Compound, Space group, Case, Theory, Remark, Result, expt.
S5SeTi3, "Cm, #8", -, rVV10, -, density of states within about 0.2 eV of the Fermi level 0.179 states/eV per atom; shear modulus (Hill average) 25.69 GPa; Young's modulus (Hill average) 63.69 GPa; Poisson's ratio (Hill average) 0.240, -
ordered Zr0.25Ti0.75Te2, "R-3m, #166", -, r²SCAN+D3(BJ), -, lattice constant a 7.629 Å; lattice constant c 20.70 Å; density 5.994 g/cm³; mean distance to the nearest neighbour 2.786 Å; shortest distance from Te to its first shell of neighbours 2.775 Å; longest distance from Te to its first shell of neighbours 2.864 Å, -
AsBSi2, "I-42d, #122", (100) in-plane biaxial strain of -0.5%, DFT-HSE06, -, "computed smallest direct gap 0.569 eV; energy relative to the unstrained cell 0.609 meV/atom; mean in-plane stress, positive in tension -1.215 GPa", -
RbNa2H3, Immm, "+1.5% uniaxial strain along [001], other dimensions held", DFT-HSE06, without LO-TO splitting, highest zone-center phonon frequency 856 cm-1, -
BaCdGa3, "I-4m2, #119", -, PET-MAD-S 1.6 (machine-learned potential), -, lowest optical phonon at the zone centre (negative if imaginary) 56.58 cm⁻¹, -
TiPdGe, P-62m, -, r²SCAN-L, -, volume 16 Å³/atom, "volume 15.52 Å³/atom (293 K, diffraction)"
gamma′-Ni3Al, Pm-3m, -, DFT-r2SCAN, -, net magnetic moment 0.2 μB/atom, saturation moment per atom 0.0563 μB (magnetization measurement)
CaPt2SnTi, "I-4m2, #119", -, DFT (LDA), -, volume 20 Å³/atom, -
Cd2Sn2AsBiSb2, C2, -, PET-MAD-S 1.6 (machine-learned potential), -, shear modulus (Hill average) 18.41 GPa; Young's modulus (Hill average) 48.24 GPa; Poisson's ratio (Hill average) 0.310; longitudinal speed of sound in a polycrystal 3.319 km/s; transverse speed of sound in a polycrystal 1.742 km/s; elastic Debye temperature 179.3 K, -
Ge2SbScSe5, "R3m, #160", -, r²SCAN+rVV10, -, formation energy -0.7 eV/atom, -
Ag2Cd2In2Se5Te, "P1, #1", -, DFT-HSE06, -, volume 30 Å³/atom, -
AsCuGa2S2, "I-4m2, #119", under uniaxial strain of -2% in the [100] direction, PET-MAD-S 1.6+D3(BJ) (machine-learned potential), -, "energy relative to the unstrained cell 2.700 meV/atom; uniaxial stress, positive in tension -2.143 GPa", -
CCuMo2, "P63/mmc, #194", -, DFT-PBEsol, -, bulk modulus 221 GPa, -
10H-carborundum, "P3m1, #156", "+1% [0001] uniaxial strain, lateral dimensions fixed", DFT-PBEsol, without LO-TO splitting, highest zone-center phonon frequency 925 cm-1, "unstrained SiC (3-layer polytype, F-43m): highest zone-centre phonon 795 cm⁻¹ (Raman)"
Hf6N2O, "P-31m, #162", -, MACE-MPA-0 (machine-learned potential), -, shear modulus (Hill average) 98.02 GPa; Young's modulus (Hill average) 253.4 GPa; elastic constant C11 350.9 GPa; elastic constant C12 139.5 GPa; elastic constant C13 134.0 GPa; elastic constant C33 318.7 GPa, -
Nb3Au, Pm-3n, +1% biaxial strain in the (110) plane, DFT-HSE06, without LO-TO splitting, highest zone-center phonon frequency 205 cm-1, -
P2Ru2Sc, "I4/mmm, #139", -, MACE-MPA-0 (machine-learned potential), -, volume 15 Å³/atom, -
Mo4W5, "I4/mmm, #139", at p = 5 GPa, DFT-r2SCAN, -, volume 16 Å³/atom, -
Al2GaN5Sc2, "R-3m, #166", using the Sc2InAl2N5 cell parameters, r²SCAN0, -, computed band gap 2.8 eV, -
Ga2S2Te, "I41md, #109", +1.5% biaxial (110) strain at constant perpendicular cell length, DFT-PBEsol, -, computed band gap 2.0 eV, -
tetradymite Bi2STe2, -, -, rev-vdW-DF2, -, volume 33 Å³/atom, volume 32.29 Å³/atom (diffraction)
P4Ru6Sc, "P-6m2, #187", -, LAK, -, computed band gap 0.0 eV, -
CaAg, Cmcm, -, DFT-HSE06, -, volume 28 Å³/atom, volume 27.05 Å³/atom (diffraction)
cubic BaSnO3, Pm-3m, -, MACE-MPA-0 (machine-learned potential), -, volume 15 Å³/atom, volume 13.87 Å³/atom (diffraction)